DFT results

When Ta5C6 (Cmmm) is calculated with r²SCAN (remark: doubtful: the cells may differ in a second way, such as a distortion that only some of them made, so their differences needn't come from the stated change), the cell volume per atom is 12.1 Å3/atom. When Gd2S3-type Y2O3 (Pnma) (-1% uniaxial strain along [010]) is calculated with HSE06, the cell volume per atom is 12.7 Å3/atom. Experiment gives unstrained Y2O3 (Ia-3) a volume of 14.87 Å³/atom (diffraction). When Co2 Fe5 (C2/m) (-1.5% uniaxial deformation along [010]) is calculated with EAM (force field), the cell volume per atom is 11.5 Å3/atom. We ran r²SCAN on MgNi5Sn (P4/mmm) and found that its cell volume per atom is 13.3 Å3/atom. We ran r²SCAN on CaMnRuSi2 (I-4m2) (spins parallel) and found that its cell volume per atom is 16.7 Å3/atom. We ran SevenNet-0 (machine-learned potential) on Mn3 Se2 Te4 Zn3 (P3m1) and found that its cell volume per atom is 28.9 Å3/atom. When Ag1 Ge2 Te3 (C2/c) (ε_biax = -2% in the (010) plane) is calculated with r²SCAN, the cell volume per atom is 25.1 Å3/atom. When Co2 Sn3 (P-3m1) is calculated with GGA-PBEsol, the cell volume per atom is 17.3 Å3/atom.